First-principles data

1. Ga3Pr3Ge2O10S3 (P-62c): r²SCAN+rVV10 lattice constant a 10.055 Å, length of lattice vector c 7.390 Å
2. orthorhombic ZnSb (Pbca): LAK volume per atom 26 Å3/atom; vs experiment: volume = 24.41 Å³/atom (diffraction)
3. orthorhombic SiS2 (Ibam): rev-vdW-DF2 volume per atom 24 Å3/atom; vs experiment: volume = 24.65 Å³/atom (diffraction)
4. B1 YbTe: rev-vdW-DF2 modulus of elasticity in shear (isotropic) 29.9 GPa, isotropic Young's modulus 71.9 GPa, aggregate Poisson's ratio 0.201, elastic stiffness c11 113 GPa, elastic stiffness c12 3.6 GPa, elastic stiffness c13 3.6 GPa
5. stolzite (WPbO4): r²SCAN+rVV10 binding energy per atom relative to free atoms 5.92 eV/atom
6. IrSn2 intermetallic (Fm-3m): optB88-vdW formation enthalpy -0.3 eV/atom
7. NaAsSe2 (Pbca): HSEsol volume per atom 26 Å3/atom; vs experiment: volume = 26.13 Å³/atom (diffraction)
8. VNa3B6O13 (P212121): BLYP (remark: it relaxed far from the starting structure) volume per atom 12 Å3/atom; vs experiment: volume = 10.77 Å³/atom (273 K, diffraction)
9. monoclinic CrCl3: r²SCAN binding energy per atom relative to free atoms 3.36 eV/atom; vs experiment: CrCl3 (phase not stated): cohesive energy = 3.19 eV per atom (heats of formation)
10. scheelite-type MoCaO4 (I41/a), geometry optimized with r2SCAN: G₀W₀@r²SCAN computed minimum direct energy gap 5.71 eV; vs experiment: band gap = 3.87 eV (powder, optical band gap)
11. hexagonal GaInO3, geometry optimized with r2SCAN: TASK computed minimum direct energy gap 3.48 eV; vs experiment: GaInO3 (β-Ga2O3 type, C2/m): band gap = 3.3 eV (approximate)
12. Cd12Ge17B8O58 (P-4): HSEsol volume per atom 11 Å3/atom; vs experiment: volume = 11.02 Å³/atom (293 K, diffraction)
13. cubic HgF2: r²SCAN lattice constant a 5.552 Å; vs experiment: a = 5.54 Å (fluorite type)
14. CuLaOTe (P4/nmm): PBE+D3 volume per atom 20 Å3/atom
15. hexagonal MnYO3 (P63cm), DFT+U geometry obtained with the r2SCAN functional: r²SCAN0 computed energy gap 3.7 eV; vs experiment: optical gap = 1.28 eV (hexagonal, single crystal, 298 K, absorption edge)
16. Ni2HfGa intermetallic (Fm-3m): GGA-PBE formation enthalpy -0.5 eV/atom
17. niobium germanide Nb5Ge3 (I4/mcm): BEEF-vdW, with its ensemble's spread formation enthalpy -0.5 eV/atom
18. Sm-211 (CuSm2BaO5): RPBE lattice constant a 12.558 Å, b 5.847 Å, length of lattice vector c 7.517 Å; vs experiment: a = 12.405, b = 5.744, c = 7.283 Å (diffraction, on the paper's own axes)
19. rutile FeF2 (P42/mnm): PBE+U B0 92 GPa; vs experiment: bulk modulus = 100 GPa (rutile, single crystal, 298 K, isothermal, K' fixed at 4.65, X-ray diffraction compression)
20. wurtzite CdSe (P63mc): HSE lattice constant a 4.345 Å, length of lattice vector c 7.083 Å; vs experiment: a = 4.3 Å (hexagonal, point group 6mm, single crystal)
21. strontium boride SrB6 (Pm-3m), HSE06-optimized structure: QSGW with the vertex computed energy gap 0.8 eV; vs experiment: band gap = 1.15 eV (cubic hexaboride, single crystal, ARPES)
22. chalcopyrite InAgSe2: HSE volume per atom 28 Å3/atom; vs experiment: volume = 27.00 Å³/atom (diffraction)
23. β-RuP4 (P-1): SCAN volume per atom 15 Å3/atom; vs experiment: volume = 15.44 Å³/atom (diffraction)
24. Rb2CO3 (P21/c): MACE-MPA-0 (a learned potential that was trained on PBE), at its own relaxed structure and not DFT's formation enthalpy -1.7 eV/atom; vs experiment: formation enthalpy = -273.22 kcal/mol (298 K)